Computed values

| Crystal | Symmetry | Case | Functional | Remark | Result | observed |
|---|---|---|---|---|---|---|
| AgIn2PS2 | I-4m2, #119 | - | HSE | - | computed smallest direct gap 1.19 eV | - |
| potassium hexaboride | Pm-3m, #221 | - | r²SCAN | - | average volume per atom 10.7 Å³ per atom | - |
| LuPd2Si | Pnma | (301) surface | r²SCAN | - | work function φ 4.22 eV | - |
| Ca2AsCl | R-3m | - | r2SCAN+rVV10 | - | average volume per atom 26.1 Å³ per atom | - |
| In5Bi2Te | Fmm2, #42 | - | Meep, on r2SCAN | - | WGP ER (λ = 193 nm) 7.2 dB; TM transmittance of the wire-grid polarizer at 193 nm 26 % | - |
| BaCa(CO3)2 | P21/m | - | HSE | - | computed smallest direct gap 6.76 eV; computed Eg (with SOC) 6.72 eV | - |
| Sc2NiSi | P21/m, #11 | - | r²SCAN | - | formation energy per atom -0.70 eV atom⁻¹ | - |
| TiW8 | I4/mmm, #139 | - | r²SCAN | - | formation energy per atom -0.06 eV atom⁻¹ | - |
| TbCu4Ga | Cmmm, #65 | - | r²SCAN | 4f moments left out | net magnetic moment μ 0.00 μB per atom | - |
| monoclinic zinc tungsten oxide | - | - | r²SCAN | - | r2SCAN-BTE κl ∥ a at 300 K 4.16 W/m-K; κL along b at 300 K (r2SCAN, phonon BTE) 2.59 W/m-K; lattice thermal conductivity along the c axis at 300 K (BTE, r2SCAN) 6.36 W/m-K; phonon MFP at 50% of cumulative κL at 300 K from the Boltzmann transport equation with r2SCAN 12.0 nm; r2SCAN-BTE orientationally averaged lattice thermal conductivity at 300 K in the isotopically pure limit 4.40 W/m-K; four-phonon (4ph) share of scattering among the phonons responsible for heat transport at 300 K from the Peierls–Boltzmann equation in r2SCAN 8.2 % | thermal conductivity = 3.17 W/(m K) (along b, 300 K, steady-state longitudinal heat flow), thermal conductivity = 4.54 W/(m K) (along c, 300 K, steady-state longitudinal heat flow) |
| KAs | P212121, #19 | - | AMSET without the carriers' screening of phonons (r2SCAN's bands fitted to HSE06's, with spin-orbit coupling) | - | fraction of hole scattering due to polar phonons in the pure crystal at 600 K 97 %; ratio of the maximum p-type power factor along the best axis to the worst-axis power factor at the same carrier concentration (AMSET, 600 K) 33.8; peak thermoelectric power factor (PF) for holes along the most favorable axis calculated with AMSET at 600 K 7.7 μW/(cm K²); AMSET-predicted p-type electrical conductivity at a carrier density of 10¹⁹ cm⁻³ and T = 600 K 4 S/cm; μh (p = 10¹⁹ cm⁻³, 600 K, AMSET) 3 cm²/Vs | - |
| BaAg6O4 | Pnna | - | HSE | - | average volume per atom 18.1 Å³ per atom | volume = 17.40 Å³/atom (diffraction) |